DFT results

We ran r2SCAN meta-GGA on L10 FeNi in P4/mmm, No. 123 and found that its atomic volume is 11.1 Å3/atom. When it is measured, the volume is 11.49 Å³/atom (diffraction).
When Fe₁₂As₅ in R32, No. 155 is calculated with r2SCAN meta-GGA, the atomic volume is 13.0 Å3/atom. In the lab, Fe12As5 (R3) shows a volume of 12.74 Å³/atom (diffraction).
We ran r2SCAN meta-GGA on Ca₃Ga₅ in Cmcm, No. 63 and found that its atomic volume is 22.1 Å3/atom.
We ran HSE06 hybrid DFT on spiroffite-type Co₂Te₃O₈ and found that its atomic volume is 14.8 Å3/atom.
We ran r2SCAN meta-GGA on Hf₃TiC₄ in R3̄m, No. 166 and found that its atomic volume is 11.9 Å3/atom.
We ran r2SCAN meta-GGA on B1 scandium monoarsenide and found that its atomic volume is 20.5 Å3/atom. Experimentally, it has a volume of 20.39 Å³/atom (diffraction).
We ran r2SCAN meta-GGA on Ti₄Ta₂Ge₅ in Ibam, No. 72 and found that its atomic volume is 16.2 Å3/atom.
When Ag₂HgSnTeSe₃ in Cm, No. 8 is calculated with r2SCAN meta-GGA, the atomic volume is 29.5 Å3/atom.
When delta-manganese(II) orthogermanate is calculated with r2SCAN+U, the atomic volume is 10.3 Å3/atom.
When BaMg2(PO4)2 in P-3 is calculated with r2SCAN meta-GGA, the atomic volume is 15.3 Å3/atom.
We ran HSEsol on chalcopyrite MgSnAs₂ and found that its atomic volume is 27.0 Å3/atom.
We ran r2SCAN meta-GGA on rock-salt MgSe in Fm-3m and found that its atomic volume is 20.5 Å3/atom.
We ran r2SCAN+rVV10 on Mn(C₄H₄N₈)(OH)₂·4H₂O in P1̄, No. 2 and found that its atomic volume is 8.6 Å3/atom. Experiment gives it a volume of 9.39 Å³/atom (293 K, diffraction).
When TiPdAu₂ in Pmmn, No. 59 is calculated with r2SCAN meta-GGA, the atomic volume is 16.1 Å3/atom.
When Sr₅Al₉ in R3̄m, No. 166 is calculated with r2SCAN meta-GGA, the atomic volume is 25.2 Å3/atom. Measurements on it find a volume of 25.47 Å³/atom (diffraction).
We ran r2SCAN meta-GGA on calcium nitride bromide (Ca₂NBr) in R3̄m, No. 166 and found that its atomic volume is 20.3 Å3/atom.